First-principles data

When tetragonal TaSiAs (P4/nmm, #129) is calculated with r2SCAN, the formation enthalpy is -0.54 eV/atom.
When Gd3Au5O12 (P-1) is calculated with r2SCAN, the formation enthalpy is -1.57 eV/atom.
We ran r2SCAN on Sc2B4O9 (C2) and found that its formation enthalpy is -2.94 eV/atom.
When tetragonal Zn2KSb2 (I4/mmm, #139) is calculated with r2SCAN, the formation enthalpy is -0.33 eV/atom.
We ran r2SCAN on famatinite Cu3SbS4 (I-42m, #121) and found that its formation enthalpy is -0.31 eV/atom. Experiment gives Cu3SbS4 (I-42m) a formation enthalpy of -248 kJ/mol (powder, 298 K, EMF).
We ran r2SCAN+D4 on trigonal Ti2CBr2 (P-3m1, #164) and found that its formation enthalpy is -1.28 eV/atom.
We ran r2SCAN+U on monoclinic bismuth iron chromium oxide (Pc, #7) and found that its formation enthalpy is -1.68 eV/atom.
We ran r2SCAN on orthorhombic Al2ZnPtPd2 (Pmc2_1, #26) and found that its formation enthalpy is -0.83 eV/atom.
We ran r2SCAN on orthorhombic NbHf5Ba5KO18 (Pmmm, #47) and found that its formation enthalpy is -3.51 eV/atom.
When cubic Al7Sr4Si16 (P-43n, #218) is calculated with r2SCAN, the formation enthalpy is -0.19 eV/atom.
We ran r2SCAN on orthorhombic LaSiAsPH (Pca2_1, #29) and found that its formation enthalpy is -0.79 eV/atom.
When IrPTe (Pbca) is calculated with HSE06, the formation enthalpy is -0.67 eV/atom.
We ran r2SCAN on monoclinic ordered Mg0.2Zn0.8O (P2_1, #4) and found that its formation enthalpy is -1.88 eV/atom.
We ran HSE06+D3 on hexagonal caesium tribromide (P6_3/mmc, #194) and found that its formation enthalpy is -1.02 eV/atom. As measured, CsBr3 (Pnma) has a formation enthalpy of -432.6 kJ/mol (298.15 K, National Bureau of Standards evaluation of measurements).
When rhombohedral calcium titanium trioxide (R3c, #161) is calculated with r2SCAN, the formation enthalpy is -3.44 eV/atom. Experimentally, CaTiO3 (Pnma) has a formation enthalpy of -1660.6 kJ/mol, or -3.4422 eV/atom (298 K).
We ran r2SCAN on monoclinic InCdCuCs2S4 (Cc, #9) and found that its formation enthalpy is -1.00 eV/atom.
We ran r2SCAN on monoclinic AlCuTeS (Cc, #9) and found that its formation enthalpy is -0.65 eV/atom.
When monoclinic Hg2PoSe (P2/m, #10) is calculated with r2SCAN+rVV10, the formation enthalpy is -0.12 eV/atom.
When TmBi2O4I (P4/mmm) is calculated with r2SCAN+rVV10, the formation enthalpy is -2.18 eV/atom.
We ran r2SCAN on LiFeAs (P4/nmm) and found that its formation enthalpy is -0.50 eV/atom.
We ran r2SCAN+U on rhombohedral Mn4Bi3YO14 (R32, #155) and found that its formation enthalpy is -1.94 eV/atom.
When rhombohedral Nb2Zr2C3O (R-3m, #166) is calculated with r2SCAN, the formation enthalpy is -1.29 eV/atom.
We ran r2SCAN+rVV10 on Sr3Pd2O5 (Immm) and found that its formation enthalpy is -2.16 eV/atom.
When cubic Cu2LiGe (Fm-3m, #225) is calculated with r2SCAN, the formation enthalpy is -0.17 eV/atom.